Computed values

PW91 gives cesium potassium bismuth oxide (CsKBi2O6) (Fm-3m) an electronic density of states near the Fermi level (within about 0.4 eV) of 0.368 states/eV per atom.

DFT (PBEsol) gives a neutral Sn vacancy (V_Sn) (site 1 of 3) in Au5CuSn6 intermetallic (P-3m1) (supercell of 36 atoms) a mean outward relaxation of the nearest neighbours around the defect of -0.015 Å and a largest displacement of a host atom of 0.094 Å.

DFT (PBEsol) predicts that the (110) ordered Ge0.5Si0.5O2 surface (I4_1md) (8.6 Å thick film) has a conduction band minimum below the vacuum level of 5.47 eV.

DFT (PBEsol) gives a neutral Pt vacancy (V_Pt) in PtCoFe6 intermetallic (R-3m) (32 atoms per supercell, pure elements as reference) a formation energy of 2.45 eV.

DFT (PBE) gives the (100) facet of magnesium zinc oxide (Mg5ZnO6) (C2/m) (19.2 Å thick film) an average distance from each atom to its closest neighbor of 2.120 Å, a film thickness measured between the outermost atomic centers of 17.17 Å and a shortest interatomic distance of 2.099 Å.

PET-OMAD-S (machine-learned potential) gives a substitutional Bi impurity at the S site (Bi_S) in TaWSSe3 (P3m1) (1/4 substitution) (remark: doubtful: it includes the strain energy of another functional's geometry) an energy of substitution of 2.64 eV.

DFT (PBEsol) gives the (100) surface of ErTaO4 (I-4m2) (4.0 Å film) a valence band maximum below the vacuum level of 6.20 eV.

DFT (PBEsol) predicts that Cu substituting for Zn (6-fold site) in Zn2Mn3O8 (P63mc) (1 in 4) has a lattice parameter along the a axis of 5.714 Å, a c-axis lattice parameter of 9.193 Å, an average of the 6 shortest interatomic distances from the doping site of 2.061 Å and a relative change in volume per atom of -0.771 %.

LDA (VWN) gives Bi2Te2Se (R-3m) a calculated band gap E_g of 0.00 eV. In experiments on it, the band gap is 0.26 eV (tetradymite, rhombohedral, powder, 300 K, diffuse reflectance FT-IR).

DFT (PBEsol) gives the (110) facet of MnFeNi2 intermetallic (Pmmm) (6.0 Å thick film) (remark: not the ground state) a surface formation energy of 2.45 J/m2.

rev-vdW-DF2 predicts that neutral antisite Se on the Mo sublattice (Se_Mo) in WMoSe2Te2 (P3m1) (supercell of 24 atoms) (remark: doubtful: the moment doesn't fit the electron count, so bands are partly filled on this k-mesh) has a net spin magnetization integrated over the cell of 0.667 μ_B and a largest local spin magnetic moment μ_spin of 0.178 μ_B.

DFT (PBEsol) gives a neutral N vacancy (V_N) (site 2 of 8) in ordered Sn1.5Ge1.5N4 (Pm) (supercell of 28 atoms) a mean outward relaxation of the nearest neighbours around the defect of -0.097 Å and a largest displacement of a host atom of 0.350 Å.

DFT (PBE) predicts that the (10-10) hcp Ti surface (7.6 Å thick film) has a surface formation energy of 2.02 J/m2. In the lab, Ti (P63/mmc) shows a mean surface energy of 1.7 J/m².

DFT (r2SCAN) gives a two-dimensional (2D) nanosheet of zirconium selenide (ZrSe2) a valence band maximum below the vacuum level of 6.02 eV.

DFT (PBE) gives In2AlGaP3As (Cm) an incompressibility of 65 GPa.

DFT (PBE) predicts that a neutral Mg vacancy (V_Mg) in magnesium scandium aluminum oxide (MgScAlO4) (R3m) (28-atom supercell, +0.5% in-plane biaxial strain, (0001)-oriented in the ordered crystal's frame) has a calculated maximum gap around the Fermi energy of 3.996 eV and a calculated HOMO-LUMO energy gap ΔE_HL of 0.029 eV.

PET-OMat-S (machine-learned potential) gives neutral interstitial Al (Al_i) in fluorite-type AuAl2 (24-atom cell, Au-rich growth conditions) a formation energy of 1.85 eV.

DFT (LDA) predicts that a neutral Cl vacancy in CsRbFCl (P4mm) (32-atom cell, from the pure elements) (remark: doubtful: it includes the strain energy of another functional's geometry) has a formation energy of 4.72 eV.

DFT (PBEsol) predicts that PbSi5Ge4C2 (Cm) has an E_f of 0.34 eV/atom.

DFT (r2SCAN) predicts that low cristobalite (SiO2) has a calculated direct gap E_g,dir of 6.191 eV. Measurements on SiO2 (P42/mnm) find an optical gap of 8.75 eV (single crystal, 290 K, optical absorption threshold).

SevenNet-l3i5 (machine-learned potential) gives the (110) rocksalt BaS surface (Fm-3m) (13.3 Å thick film) a surface formation energy of 0.57 J/m2.

DFT (r2SCAN) gives tantalum vanadium oxide (TaVO5) (P2_1/m) a shortest interatomic distance of 1.582 Å.

vdW-DF-cx gives a substitutional Pt impurity at the Cu site (Pt_Cu) in magnesium copper arsenide (MgCuAs) (P4/nmm) (1/8 substitution) (remark: doubtful) an electronic density of states near the Fermi level (within about 0.4 eV) of 0.162 states/eV per atom.

DFT (r2SCAN) predicts that Hf2CSi (Imm2) has a volume per atom of 14.5 Å³ per atom.